Simulation summary

AuScSe2 (P6_3/mmc, No. 194) by HSE06 -> theoretical least direct gap 1.54 eV
LiDyO2 (Pnma, No. 62) by HSE06 (remark: 4f levels left out) -> theoretical band gap 6.39 eV
CaGa2O4 (P2/c, No. 13) by r2SCAN -> formation energy -2.42 eV/atom
Ba3ZnON2 (P4/mmm, No. 123), (110)-oriented surface by HSE06, with the vacuum from r2SCAN+rVV10 -> ionisation energy by HSE06 3.04 eV, electron affinity by HSE06 1.79 eV
Ta2NbCl7 (I4/mmm) by r2SCAN+rVV10 -> formation energy -1.53 eV/atom
Zr3N4 (P2/c, No. 13) by r2SCAN -> formation energy -1.71 eV/atom
C15 LaRh2, (111)-oriented surface by PET-MAD -> adsorption energy of whole CH4 by a learned potential, which relaxed the structures -0.21 eV, energy of CH4's fragments side by side by a learned potential, which relaxed the structures -0.61 eV
InCrO4Cl (P4/n, No. 85) by r2SCAN+rVV10 -> volume 16.4 Å³/atom
ZrNi4As2 (P4_2/mnm, No. 136) by r2SCAN -> formation energy -0.57 eV/atom
Cs5C8 (R-3m, No. 166) by r2SCAN+rVV10 -> largest atomic moment 0.09 μB, magnetisation 0.01 T, size of the spin polarisation at Fermi level 12 %
AuBe2 (Fd-3m, No. 227) by PBE -> theoretical band gap 0.00 eV
Ca3Mg4Si4 (I4/mmm) by r2SCAN -> formation energy -0.41 eV/atom
Pd grown on Rh(100) at 410 K with a deposition rate of 0.2 ML/s by PBE hop and exchange barriers with kinetic Monte Carlo -> atoms swapped into the seed 0.0 %
Pt2NiGa (P4/mmm, No. 123), (111)-oriented surface, no spin by r2SCAN -> surface energy 1.57 J/m2
Si with 4×10¹³ cm⁻³ Al at +0.33% strain by effective-mass theory with HSE06 parameters and dopant level (remark: the next with an even envelope) -> splitting to the next level 24.1 meV
Na2Zr6N7 (P-3m1, No. 164) by r2SCAN+rVV10 -> net magnetic moment 0.00 μB/atom
rock-salt SnAs (Fm-3m), compare: structure by LDA -> theoretical band gap in LDA 0.00 eV
Ta2NbBi (P4/mmm, No. 123), (001)-oriented surface by r2SCAN+rVV10 -> surface energy 0.34 J/m2
Cs5GdO4 (P-1, No. 2), species: Cs2O by r2SCAN -> energy to give off solid Cs2O 0.02 eV per formula unit of Cs₂O, mass that the first step gives off as Cs2O 63.6 %
CoCuGa3 (P-3m1), (11-20) surface by PBE -> adsorption energy of H by PBE -0.33 eV
ordered Rb0.5K0.5SrF3 (Pmc2_1, No. 26) by r2SCAN -> theoretical band gap 7.07 eV
Na3AsS4 (Cmc21) by r2SCAN -> density 2.56 g/cm³, energy above competing phases -30 meV/atom, cohesive energy 3.16 eV/atom
VPt (P4/mmm, No. 123) by PBE -> density 14.31 g/cm³, energy above competing phases 2 meV/atom, cohesive energy 6.02 eV/atom, states at Fermi level 0.66 per eV per atom
NiBe3 (Pm-3m), (110) surface, no spin by PBE -> work function 4.82 eV
Na3VOS3 (R3m, No. 160) by r2SCAN -> formation energy -1.52 eV/atom
Cs2BiF5 (P-1) by HSE06 -> theoretical least direct gap 6.56 eV
Zn-based ZIF with Cl at ring position 2 and H at ring positions 4 and 5 by our DFT code (PBE-D3) -> stiffness under even strain 8.84 GPa, static permittivity 2.08, largest sphere that fits 11.1 Å
gallium-doped silicon grown at 900 °C with a dopant concentration of 10^20.25 cm⁻³ by VASP (PBEsol) -> log10 of the holes per cm³ 20.25, log10 of the compensating charge per cm³ 14.42
AlTaO4 (C2/m, No. 12) by r2SCAN -> volume 11.8 Å³/atom; vs measured: volume 11.73 Å³/atom (diffraction)
ReAl (P4/nmm, No. 129) by PBE -> density 12.31 g/cm³, energy above competing phases -19 meV/atom, cohesive energy 5.93 eV/atom, states at Fermi level 0.17 per eV per atom
LaBN2 (R-3m) by r2SCAN+rVV10 -> theoretical band gap 3.02 eV
KAs4O6Br (P6/mmm, No. 191) by vdW-DF3-opt2 -> net magnetic moment 0.00 μB/atom